LDA gives the GaAlP₂ (112̄0) surface (P3m1) (film thickness 7.7 Å) an electron affinity of 4.00 eV.
GGA-PBEsol predicts that the (010) surface of MoSi2C3 (Imm2) (4.8 Å film) has a work function of 5.35 eV.
revPBE gives a sheet of TaSe2 (remark: doubtful) a density of states within about 0.4 eV of the Fermi level of 0.465 states/eV per atom.
r²SCAN predicts that hexagonal close-packed La has a volume of 38.0 Å³ per atom. Measurements on La (Fm-3m) find a volume of 37.03 Å³/atom (diffraction).
MACE-MPA-0 (machine-learned potential) predicts that the SnSiC₂ (112̄0) surface (P6₃mc) (film thickness 8.4 Å) has a surface energy of 1.22 J/m².
LDA predicts that P substituting for Se in WSSe (P-6m2) (1 in 8) (remark: doubtful: it includes the strain energy of another functional's geometry) has a substitution energy of 1.16 eV.
r²SCAN gives Cd₆ZnTe₇ (Cm) a lattice constant a of 15.22 Å, a lattice constant b of 4.586 Å, a lattice constant c of 13.80 Å and a β of the conventional cell of 95.82 °.
GGA-PBEsol predicts that the scheelite LaNbO₄ (001) surface (film thickness 11.5 Å) has an electron affinity of 2.99 eV.
GGA-PBE predicts that the (10-10) surface of HfTa2C3 (P-3m1) (5.5 Å film) has a work function of 4.57 eV.
PBE+D3(BJ) gives ZrTiBr₃Cl₃ (P31m) a density of states within about 0.4 eV of the Fermi level of 0.391 states/eV per atom, a spin polarisation near the Fermi level of 56.54 % and a largest spin moment on one atom of 0.455 μB.
r²SCAN predicts that a P_N center (next to 1 Hf and 5 Ti) in TiHfCN (P4mm) (1 out of 8) has a lattice constant a of 3.177 Å, a lattice constant c of 8.996 Å, a mean distance from the doped site to its 6 nearest neighbours of 2.374 Å and a change in volume per atom of 3.031 %.
PBE+D3 gives the (0001) surface of α-quartz SiO2 (P3221) (5.5 Å film) an electron affinity of 4.65 eV. In the lab, SiO2 (amorphous) shows an electron affinity of 0.9 eV (300 K, approximate).